Simulation summary

## tetragonal In8Te (I4/mmm)
r²SCAN results
computed bandgap energy: 0.0 eV

## monoclinic PtTeIBr (P2_1/m)
rev-vdW-DF2 results
formation energy from the elements: -0.3 eV atom⁻¹

## Na2ZnSiTe4 (I-42m), temperature: 300
PBEsol results
lattice thermal conductivity κ_l parallel to c at room temperature from Boltzmann transport calculations with the PBEsol functional: 1.20 W m-1 K-1

## orthorhombic IrMnZr (Imma), (100) face
r²SCAN results
specific surface energy: 2.2 J/m2

## orthorhombic Cd5SeS4 (Cmc2_1), temperature: 300
r²SCAN results
κ_ph ∥ c (300 K, BTE, r2SCAN): 7.95 W m-1 K-1

## trigonal CaAs2O6 (P-31m)
r2SCAN, without spin-orbit coupling, over all directions results
electron effective mass: 0.49 m_e

## Ca4Cu3Mn2O4S4 (Ibam)
r²SCAN results
mass density: 4.29 g/cm³
decomposition energy (negative if stable): 42 meV per atom
cohesive energy per atom: 4.81 eV atom⁻¹
DOS at the Fermi level: 0.05 per eV per atom

## tetragonal ZnMg2N2 (I4/mmm)
r²SCAN results
K_0: 121 GPa

## Ca2MnTiO6 (P21/c)
r2SCAN+U results
r2SCAN+U BTE phonon MFP at 50% thermal conductivity accumulation at room temperature: 30.1 nm
Γ_4ph/Γ_total of heat-carrying phonons at room temperature (r2SCAN+U, BTE): 7.3 %

## Th6Mn23 (Fm-3m)
r²SCAN results
rigidity modulus: 52 GPa
Young's modulus E: 125 GPa

## MgZnS2 (I-42d)
r2SCAN+rVV10 results
K_0: 70 GPa

## tetragonal AlInZnTe4 (I-4)
r²SCAN results
net magnetic moment μ: 0.0 μB/atom

## Cu2ScTe3 (C2/m)
Boltzmann equation in r2SCAN+rVV10 results
fraction of the phonon thermal conductivity carried by interband tunneling at room temperature (r2SCAN BTE): 3.00 %
average phonon linewidth-to-frequency ratio at room temperature from the Boltzmann transport equation with r2SCAN: 1.90 %

## Heusler AlNbCo2
r²SCAN results
formation energy from the elements: -0.5 eV atom⁻¹

## orthorhombic CoBa2O4 (Pnma)
Meep, on r2SCAN with the gap of HSE06 results
extinction ratio of the wire grid at 365 nm: 2.3 dB
WGP transmission T (λ = 365 nm): 90 %

## tetragonal Bi2Ba4I (I-42d)
r2SCAN+rVV10 results
largest atomic magnetic moment: 0.07 μ_B
μ_0M_s: 0.04 T
magnitude of the spin polarization at the Fermi level: 83 %
energy of the lowest non-ferromagnetic order relative to the ferromagnetic state: 9 meV per magnetic atom

## BaTiOF4 (Pbcm)
HSE06 results
computed bandgap energy: 5.2 eV

## monoclinic Pt7Ca3Si4 (C2/m), compare: mixture
PBEsol against the same mixture relaxed again results
ΔE vs. competing-phase mixture (PBEsol): 18 meV per atom

## tetragonal Ga4Au3Ba (P4/mmm)
r²SCAN results
K_0: 73 GPa

## TaAl2 (Pnma)
the Boltzmann equation for a metal (on r2SCAN's electron-phonon coupling, with PBEsol's spin-orbit correction) results
electronic mean free path ℓ at room temperature from r²SCAN, with any spin–orbit coupling correction included: 6.7 nm
electron-phonon resistivity ρ_e-ph at room temperature: 28.31 μΩ·cm
r2SCAN resistivity of a square wire of width 8 nm at room temperature, including any spin-orbit correction: 41.4 μΩ·cm
electron transport relaxation time τ_tr at room temperature (Drude model, r2SCAN, incl. any SOC correction): 12.0 fs
resistivity along the most resistive direction divided by that along the least resistive (r²SCAN, any spin-orbit correction included): 1.82
electrical resistivity due to phonon scattering at room temperature in the direction of highest conductivity (r²SCAN plus any spin-orbit coupling correction): 23.01 μΩ·cm

## orthorhombic Cd2SeS (Pna2_1), temperature: 600, bands: hse06, carriers: electrons, doping: 19
phonons at Γ and the response to a field (r2SCAN) results
DC dielectric constant specified in the AMSET settings: 9.4
effective polar-optical-phonon (POP) energy: 30 meV

## AlGeTe3 (P-31m)
r2SCAN with spin-orbit coupling results
electronic band gap (r2SCAN meta-GGA, SOC included): 1.19 eV

## tetragonal In2GeSe (I-42d)
HSE06+D3 results
cell volume per atom: 28 Å3/atom

## monoclinic Al4Ga2O9 (C2/m)
r²SCAN results
K_0: 197 GPa

## spinel Cr2CdO4
HSE06 results
maximum phonon frequency ω_max at Γ (HSE06, no NAC): 704 cm^-1
HSE06 I_IR of the most intense line: 3073 km/mol per formula unit
total IR intensity per unit volume (HSE06): 59.22 km/mol per Å³
fraction of the total IR intensity in the strongest line (HSE06): 65 %
HSE06 frequency of the most intense IR mode: 457 cm^-1
observed: highest zone-centre phonon 647 cm⁻¹ (cubic spinel, single crystal, 290 K, Raman scattering)

## orthorhombic Mg4BaSi2 (Cmmm), (131) face
r²SCAN results
specific surface energy: 0.8 J/m2

## orthorhombic PtHf2N (Cmcm)
r²SCAN results
K_0: 220 GPa

## HfZrPt6 (P4/mmm)
r²SCAN results
K_0: 246 GPa

## KHf3Te6 (P-3m1)
G0W0 from r2SCAN results
G0W0 band narrowing at the Fermi level (r2SCAN starting point): -6 %
r2SCAN+G0W0 occupied QP bandwidth: 6.20 eV
quasiparticle residue Z_F at the Fermi surface in G₀W₀ starting from r2SCAN: 0.684

## monoclinic Y4O4S3 (Cm)
r2SCAN with independent particles and HSE06's gap, at long wavelengths results
independent-particle birefringence Δn in the long-wavelength limit: 0.549
zero-frequency IPA refractive index n(0): 2.33

## cubic Al3Nb (Pm-3m)
r²SCAN results
cell volume per atom: 16 Å3/atom

## tetragonal PdO (P4_2/mmc)
r²SCAN results
formation energy from the elements: -0.6 eV atom⁻¹
observed: formation enthalpy -0.6146 eV/atom (298 K, static methods)